Simulation summary

TiSiN in I-4m2, No. 119 was studied in RPBE, where its average volume per atom equals 11.6 Å3/atom.
Zn2Ag in I4/mcm, No. 140 was studied in WC, where its density of states within about 0.2 eV of the Fermi energy equals 0.291 states/eV per atom.
Within PW91, ordered Mg0.5Zn0.5O in P4/mmm, No. 123 (-1.2% biaxial strain in the (001) plane) (remark: doubtful) is found to have a directional harmonic mean hole mass ⟨1/mh*⟩⁻¹ of 0.943 mₑ.
rock salt sodium bromide (-0.5% biaxial strain in the (110) plane) was studied in DFT-PBEsol, where its average volume per atom equals 26.0 Å3/atom. Measurements on unstrained NaBr (Fm-3m) find a volume of 26.65 Å³/atom (305 K, diffraction).
InN (indium mononitride) in F-43m, No. 216 was studied in DFT-PBEsol, where its G_VRH equals 52.84 GPa, its Hill-averaged Young's modulus equals 140.2 GPa, its elastic stiffness constant C11 equals 172.4 GPa, its elastic stiffness constant C12 equals 116.3 GPa, its elastic stiffness constant C44 equals 80.63 GPa and its highest zone-center phonon frequency of the computed cell equals 560.6 cm⁻¹.
rock salt aluminium nitride was studied in DFT-PBEsol, where its K0 equals 262 GPa. When it is measured, the bulk modulus is 221 GPa (rocksalt).
Within GW (G0W0 from PBE), Zn2HgS3 in P3m1, No. 156 is found to have a computed energy band gap of 1.43 eV.
Within DFT-PBE, CsAu (caesium auride) in Pm-3m, No. 221 is found to have a computed energy band gap of 0.89 eV. Measurements on CsAu (Pm-3m) find a band gap of 2.5 eV.
Within DFT-PBEsol, ordered Mg0.5Hg0.5S in P-4m2, No. 115 (on the lattice of CdHgS2) is found to have a lowest optical-branch frequency at the BZ center (negative for an imaginary mode) of 56.51 cm⁻¹.
Within GW (G0W0 from PBE), AgAlS2 in P3m1 (+1.5% uniaxial strain along [0001], other dimensions held) is found to have a computed energy band gap of 2.66 eV. In the lab, unstrained AgAlS2 (I-42d) shows a band gap of 3.13 eV (single crystal, room-temperature gap).
Within PET-OMat-S (machine-learned potential), CdAs2O6 (cadmium metaarsenate) in P-31m, No. 162 is found to have an average volume per atom of 11.6 Å3/atom. In the lab, it shows a volume of 10.91 Å³/atom (293 K, diffraction).
Within PET-OMAD-S (machine-learned potential), GaRhLi2 in F-43m, No. 216 is found to have a K0 of 89 GPa.
Ir3Cu in P-6m2 was studied in DFT-PBEsol, where its lowest optical-branch frequency at the BZ center (negative for an imaginary mode) equals 77.14 cm⁻¹, its phonon contribution to the basal-plane electrical resistivity at 300 K equals 12.64 uOhm cm, its c-axis resistivity due to electron-phonon scattering at 300 K equals 20.28 uOhm cm, its electron-phonon mass enhancement parameter λ equals 0.468 and its electron mean free path λ (300 K) equals 4.219 nm.
Within DFT (LDA), B2PN in Pmc21, No. 26 (remark: doubtful: it includes the strain energy of another functional's geometry) is found to have a ΔE_mix vs. P63mc BN and P63mc BP of 445.2 meV/atom.
Within GFN1-xTB (tight binding), beta-Sn in I41/amd is found to have an average volume per atom of 22.2 Å3/atom. When it is measured, the volume is 27.05 Å³/atom (diffraction).
AlSb (aluminium antimonide) in F-43m, No. 216 (at 2 GPa) was studied in DFT-r2SCAN, where its computed min. direct gap equals 2.358 eV. In the lab, AlSb (zincblende, F-43m) at ambient pressure shows a smallest direct gap of 2.39 eV (at zone centre, extrapolated to 0 K).
NiW3 in Pm-3m, No. 221 was studied in DFT-r2SCAN, where its average volume per atom equals 14.6 Å3/atom.
LaZn in Pm-3m (at 6 GPa) was studied in DFT-PBEsol, where its density of states within about 0.2 eV of the Fermi energy equals 0.926 states/eV per atom, its avg. Fermi velocity vF equals 4.864 10⁵ m/s, its G_VRH equals 28.67 GPa, its Hill-averaged Young's modulus equals 76.40 GPa, its elastic stiffness constant C11 equals 92.02 GPa and its elastic stiffness constant C12 equals 67.85 GPa.
WVC in I-4m2, No. 119 was studied in DFT-PBEsol, where its computed energy band gap equals 0.00 eV.
Within DFT-PBEsol, titanium tin carbide MAX phase is found to have a phonon contribution to the basal-plane electrical resistivity at 300 K of 10.91 uOhm cm, a c-axis resistivity due to electron-phonon scattering at 300 K of 24.76 uOhm cm, an electron-phonon mass enhancement parameter λ of 0.247 and an electron mean free path λ (300 K) of 10.57 nm.
Within DFT-PBEsol, B2 CdSr (+1.12% shear strain between [001] and [110]) is found to have an average nearest-neighbor distance of 3.429 Å, a shortest Cd–X distance (X in the first shell) of 3.429 Å and a maximum first-shell Cd–neighbour separation r_max of 3.465 Å.
delafossite silver indium oxide was studied in DFT-PBEsol, where its computed min. direct gap equals 1.026 eV. Measurements on it find a smallest direct gap of 3.0 eV (3-layer polytype, powder, diffuse reflectance).
Within DFT-PBEsol, rock salt lithium iodide (remark: without LO-TO splitting) is found to have a highest phonon wavenumber at q = 0 (without LO–TO splitting) of 161 cm⁻¹. As measured, LiI (Fm-3m) has a highest zone-centre phonon of 144 cm⁻¹ (film, far-infrared transmission).
Within DFT (LDA), zinc blende ZnS in F-43m, No. 216 is found to have a computed energy band gap of 1.97 eV. Experiment gives it a band gap of 3.6 eV (sphalerite).